[SCAN] ClNa, under 6 GPa pressure: volume = 18.5 Å³/atom [measured: ClNa (Fm-3m) at ambient pressure: volume = 21.99 Å³/atom (293 K, diffraction)]
[PBE] wurtzite BeO (P63mc), -0.5% biaxial strain in the (0001) plane: ΔE vs. the undeformed cell = 0.730 meV atom⁻¹, mean in-plane stress σ∥ (positive = tensile) = -2.637 GPa
[PBEsol] hcp La (P63/mmc), -0.75% biaxial strain in the (10-10) plane: calculated bandgap = 0.00 eV [measured: unstrained La (fcc, Fm-3m): band gap = 0 eV (a metal, no gap)]
[PW91] ordered Sc0.5In0.5N (R-3m, #166): hole conductivity effective mass (directional harmonic mean) = 0.414 m_0
[r2SCAN] GeSi3 (Fmm2): longest Ge bond length in the first coordination shell = 2.429 Å
[RPBE] CsCl-type RuZr: volume = 17.8 Å³/atom [measured: volume = 17.16 Å³/atom (diffraction)]
[LDA] Mg8Pb3Si (Pm-3m, #221): mixing energy relative to Mg2Pb and Mg2Si in the Fm-3m structure = 14.26 meV atom⁻¹
[PET-MAD-S 1.6 (machine-learned potential)] Al2GaNP2 (P3m1, #156), -1.5% (0001) biaxial strain: ΔE vs. the undeformed cell = 4.953 meV atom⁻¹, mean in-plane stress σ∥ (positive = tensile) = -3.238 GPa
[PBE+SOC] rutile-type O2Ru, at the lattice parameters of RhO2: DOS within ~0.2 eV of EF = 0.559 states/eV per atom
[PBEsol] SeZn: volume = 22.4 Å³/atom [measured: volume = 22.55 Å³/atom (diffraction)]
[LDA] AgCuS (Cmcm, #63) (remark: doubtful: it includes the strain energy of another functional's geometry): formation enthalpy = -0.12 eV per atom
[SevenNet-0 (machine-learned potential)] Al3Mo (Pm-3m, #221): lowest optical-branch frequency at the BZ center (negative for an imaginary mode) = 65.58 cm^-1
[HSE06] LiPZn (F-43m, #216), under 8 GPa pressure: calculated minimum direct energy gap = 3.193 eV
[EAM (force field)] TaTiMo2 (Fm-3m): compression modulus = 204 GPa
[r2SCAN] AlIrNiTa (P4mm, #99): formation enthalpy = -0.65 eV per atom
[PBEsol] CNb2Zr (P63/mmc, #194): calculated density = 7.515 g/cm3, mean NN distance = 2.408 Å, lattice parameter along the a axis = 3.106 Å, c = 15.29 Å, average distance from the Zr site to its 12 nearest neighbors = 3.128 Å
[PBEsol] O4SZn (I-4, #82): compression modulus = 19 GPa
[PBEsol] zinc-blende GaAs (F-43m), +1.5% biaxial strain in the (001) plane: calculated bandgap = 0.19 eV [measured: unstrained GaAs (sphalerite, F-43m): band gap = 1.42 eV (298 K)]
[SevenNet-0 (machine-learned potential)] C3Nb2Ti (P-3m1, #164): polycrystalline shear modulus in the Voigt-Reuss-Hill approximation = 131.3 GPa, E_Hill = 341.0 GPa, elastic constant C11 = 450.4 GPa, elastic constant C12 = 184.8 GPa, elastic constant C13 = 214.8 GPa, elastic constant C33 = 403.1 GPa
[RPBE] rock-salt CNb (Fm-3m, #225): volume = 11.4 Å³/atom [measured: volume = 11.16 Å³/atom (diffraction)]
[WC] NaCl-type SeSr, under uniaxial strain of +1.5% in the [001] direction, other dimensions fixed: hole conductivity effective mass (directional harmonic mean) = 0.407 m_0
[r2SCAN] Si2Sr (P-3m1, #164): (ρλ)_avg over directions = 40.13 10⁻¹⁶ Ω m², ρ0λ within the basal plane = 35.05 10⁻¹⁶ Ω m², ρλ figure of merit for c-axis transport = 56.50 10⁻¹⁶ Ω m², Hill-averaged Poisson ratio = 0.234, polycrystalline longitudinal sound velocity = 5.744 km/s, speed of sound (shear waves, polycrystal) = 3.386 km/s
[LAK] ordered Cs0.5Rb0.5O3Br (R3m, #160): hole conductivity effective mass (directional harmonic mean) = 2.053 m_0
[PET-OMat-S (machine-learned potential)] HfPtSi (F-43m, #216): formation enthalpy = -1.02 eV per atom
[PBEsol] antifluorite Mg2Ge (Fm-3m): lattice parameter along the a axis = 6.359 Å, calculated density = 3.132 g/cm3, mean NN distance = 2.753 Å, average distance from Ge to its 8 nearest neighbors = 2.753 Å [measured: a = 6.38 Å (300 K), density = 3.091 g/cm³ (CaF2 type, X-ray)]
[PBE] L12 TiPd3 (Pm-3m): volume = 15.1 Å³/atom [measured: volume = 13.94 Å³/atom (diffraction)]
[PET-OMAD-S (machine-learned potential)] V (Im-3m, #229), under 12 GPa pressure: volume = 12.1 Å³/atom [measured: V (Im-3m) at ambient pressure: volume = 13.89 Å³/atom (diffraction)]
[PBEsol] zinc-blende BP (F-43m): formation enthalpy = -0.44 eV per atom [measured: formation enthalpy = -115.5 kJ/mol, or -0.5985 eV/atom (cubic, 298 K)]
[EAM (force field)] gamma AlTi, under 4 GPa pressure: volume = 16.3 Å³/atom
[PBEsol] ordered Ge0.5Si0.5C (R3m, #160): calculated minimum direct energy gap = 1.953 eV
[PET-MAD-S 1.6 (machine-learned potential)] alpha-Ta2C (P-3m1), -1.2% biaxial strain in the (0001) plane: lowest optical-branch frequency at the BZ center (negative for an imaginary mode) = 113.2 cm^-1
[SCAN] rock-salt YS (Fm-3m): DOS within ~0.2 eV of EF = 0.421 states/eV per atom, average electron speed at the Fermi level = 9.312 10⁵ m/s